With MACE-MPA-0 (machine-learned potential), we obtain for the (110) surface of Ti2CoPd (space group P4/mmm) (4.0 Å film) a surface energy of 1.7 J/m².
With GGA-PBEsol, we obtain for the (010) facet of Co1 Ge1 V1 (space group Pnma, no. 62) (d_slab = 3.6 Å) a surface energy of 2.2 J/m².
With GGA-PBEsol, we obtain for the (110) surface of Heusler YCu2In (space group Fm-3m) (4.6 Å film) a surface energy of 1.3 J/m².
Calculations on Ba on the Sr site (Ba_Sr) in orthorhombic SrSnO₃ (space group Pnma, no. 62) (substituted fraction x = 1/8) with BLYP (remark: doubtful: it includes the strain energy of another functional's geometry) yield a substitution energy of 0.5 eV.
With HSE06 hybrid DFT, we obtain for C on the Al site (C_Al) in Al2 Ru1 (space group Fddd, no. 70) (substituted fraction x = 1/32) a computed widest gap near the Fermi level of 0.587 eV and a computed gap between filled and empty levels of 0.000 eV. Experiment gives undoped Al2 Ru1 (Fddd) a band gap of 0.3 eV (polycrystal, 95% dense, Arrhenius fit of resistivity above 500 K).
Calculations on the (101̄0) facet of Pd1 Pt3 (space group P6₃/mmc, no. 194) (d_slab = 9.4 Å) with EAM (force field) (remark: doubtful: this method may have relaxed the cell to another structure than the given one) yield a surface energy of 2.0 J/m².
With GGA-PBEsol, we obtain for a neutral Sb-on-As antisite (Sb_As) (site 2 of 3) in As3 In6 P2 Sb1 (space group P1, no. 1) (cell size N_atoms = 24) a computed gap between filled and empty levels of 0.000 eV.
With SevenNet-0 (machine-learned potential), we obtain for LaYMg6 (space group P4/mmm) a bulk modulus of 38 GPa.